Computed values

Within r2SCAN, Ba₂BiSbO₆ (R3̄, #148) is found to have an atomic volume of 16 Å³ per atom. In the lab, it shows a volume of 15.66 Å³/atom (diffraction). Li₄OBr₂ (I4/mmm, #139) was studied in PBEsol, where its calculated band-gap energy equals 4.6 eV. Within r2SCAN, CsRb₃K₂As₂ (P3m1, #156) (ε = +2% along [0001], all other strain components zero) is found to have a lowest optical-branch frequency at the BZ center (negative for an imaginary mode) of 37.39 cm^-1. Pt₂CuAs (Fm3̄m, #225) was studied in PBEsol+SOC, where its density of states N(E) averaged over approximately E_F ± 0.2 eV equals 0.674 states/eV per atom and its average v_F equals 4.357 10⁵ m/s. V₄ZnC₂Sb (P6̄m2, #187) was studied in LDA, where its density of states N(E) averaged over approximately E_F ± 0.2 eV equals 0.766 states/eV per atom. Ti₂WNi (Fm3̄m, #225) was studied in HSEsol+SOC, where its lowest optical-branch frequency at the BZ center (negative for an imaginary mode) equals 203.1 cm^-1. Nb₃Co₂In₃ (P6̄2m, #189) was studied in HSE06, where its ΔE_f equals -0.1 eV per atom. B₄N₃P (Cm, #8) was studied in r2SCAN, where its calculated band-gap energy equals 1.1 eV.